hybrid DFT (HSE06) predicts that monoclinic NbSeCl₃ (P2/c) has a theoretical energy band gap of 1.81 eV. r2SCAN+rVV10 predicts that rhombohedral intermetallic Ca₃LaBi₃ (R3c) has a heat of formation of -1.15 eV per atom. DFT-PBE predicts that tetragonal EuNi₄B₄ (europium nickel boride) (P4₂/n) has a heat of formation of -0.35 eV per atom. r2SCAN+rVV10 predicts that rhombohedral KAgPdBr₆ (potassium silver palladium bromide) (R3) has a mass density of 4.95 g/cm3, an E_compound − E_competing phases of 37 meV per atom and an atomization energy per atom of 2.64 eV per atom. DFT (r2SCAN) gives LaGdRu6C2 (Fm-3m) a net spin moment of 0.69 μB/atom. r2SCAN+rVV10 gives monoclinic Rb₃BP₂ (C2/c) a V/N of 31.8 Å³/atom. In the lab, Rb3BP2 (C2/c) shows a volume of 32.33 Å³/atom (diffraction). DFT (r2SCAN) predicts that triclinic CaTi₆O₁₃ (calcium titanium oxide) (P1̄) has a heat of formation of -3.23 eV per atom. DFT (r2SCAN) predicts that tetragonal BaRhAsH (P4/nmm) (remark: the magnetic order is undecided) has a maximum on-site magnetic moment of 0.31 Bohr magnetons, a magnetisation μ_0M of 0.05 T, a magnitude of the spin polarisation of the Fermi-level density of states of 26 % and a magnetic energy difference ΔE = E_other − E_FM (lowest-energy other order) of 0.0 meV per magnetic atom. r2SCAN linear response, mean field gives tetragonal RbFeZnP₂ (rubidium iron zinc phosphide) (I4̄m2) a mean-field T_N from linear-response exchange constants of 1432 K. DFT (r2SCAN) gives hexagonal LuW₂B₆ (lutetium tungsten boride) (P6/mmm) a theoretical energy band gap of 0.00 eV. r2SCAN+U predicts that Na3FeO4 (Pmn21) has a V/N of 12.5 Å³/atom. DFT-PBE gives rhombohedral KSr₃VAs₄ (potassium strontium vanadium arsenide) (R3m) a mass density of 4.01 g/cm3, an E_compound − E_competing phases of 104 meV per atom and an atomization energy per atom of 3.32 eV per atom. DFT-PBE gives tetragonal Ta₅ReB₄ (tantalum rhenium boride) (P4/m) a mass density of 15.22 g/cm3, an E_compound − E_competing phases of 48 meV per atom, an atomization energy per atom of 8.04 eV per atom and a density of states at the Fermi energy of 0.24 per eV per atom. DFT (r2SCAN) gives rhombohedral Cs₂TlSbI₆ (R3̄) a net spin moment of 0.00 μB/atom. r2SCANh gives cubic Sr₂TiSnO₆ (strontium titanium tin oxide) (Fm3̄m) a net spin moment of 0.00 μB/atom. DFT-PBE predicts that hexagonal TiTa₄SiC₄ (P6₃mc) has a heat of formation of -0.64 eV per atom. DFT (r2SCAN) predicts that orthorhombic intermetallic HfMn₃Rh₄ (Cmmm) has a maximum on-site magnetic moment of 3.94 Bohr magnetons, a magnetisation μ_0M of 1.34 T, a magnitude of the spin polarisation of the Fermi-level density of states of 43 % and a magnetic energy difference ΔE = E_other − E_FM (lowest-energy other order) of 26 meV per magnetic atom. r2SCANh predicts that cubic intermetallic TiIrZnAl (F4̄3m) has a heat of formation of -0.81 eV per atom. DFT (r2SCAN) predicts that alpha-BaZn₂As₂ (Pnma) has a V/N of 23.2 Å³/atom. Experimentally, it has a volume of 23.19 Å³/atom (diffraction). DFT (r2SCAN) gives orthorhombic PbHgCdO₄ (lead mercury cadmium oxide) (Pmc2₁) a V/N of 13.8 Å³/atom. DFT (r2SCAN) predicts that monoclinic Tl₂La₂Ti₃O₁₀ (thallium lanthanum titanium oxide) (C2/m) has a net spin moment of 0.00 μB/atom. DFT (r2SCAN) predicts that monoclinic Gd₂Re₂Ge₂C (C2/m) has a net spin moment of 0.00 μB/atom. hybrid DFT (HSE06) predicts that Th3Sb4 (I-43d) has a theoretical energy band gap of 0.27 eV. r2SCAN+rVV10 gives BaSrBi3 (Pnna) a net spin moment of 0.00 μB/atom. hybrid DFT (HSE06) gives trigonal Bi₂TeSe₂ (P3m1) a theoretical energy band gap of 0.93 eV. Experimentally, Bi2TeSe2 (alloy, R-3m) has a band gap of 0.25 eV (ARPES at 10-80 K). DFT-PBE gives cubic Ti₆SnSb (titanium tin antimonide) (Pm3̄) a V/N of 17.9 Å³/atom. r2SCAN+U gives monoclinic Mn₂VO₅ (manganese vanadium oxide) (Cc) a magnetic energy difference ΔE = E_other − E_FM (lowest-energy other order) of 25.9 meV per magnetic atom. DFT-PBE predicts that tetragonal ZrIr₅Te₂ (zirconium iridium telluride) (I4/mmm) has a heat of formation of -0.27 eV per atom. r2SCAN+rVV10 predicts that monoclinic C₂Cl₆ (perchloroethane) (C2/m) has a V/N of 21.8 Å³/atom. Experiment gives C2Cl6 (Pnma) a volume of 23.52 Å³/atom (296 K, diffraction). r2SCAN+rVV10 gives cubic Cs₂PtKr (Fm3̄m) a V/N of 36.5 Å³/atom. HSE06+D3 predicts that rhombohedral CoMnSe₂ (cobalt manganese selenide) (R3m) has a theoretical minimum direct energy gap of 2.59 eV and a mass density of 4.92 g/cm3. hybrid DFT (HSE06) gives orthorhombic InAlF₆ (indium aluminum fluoride) (Imma) a theoretical minimum direct energy gap of 7.72 eV.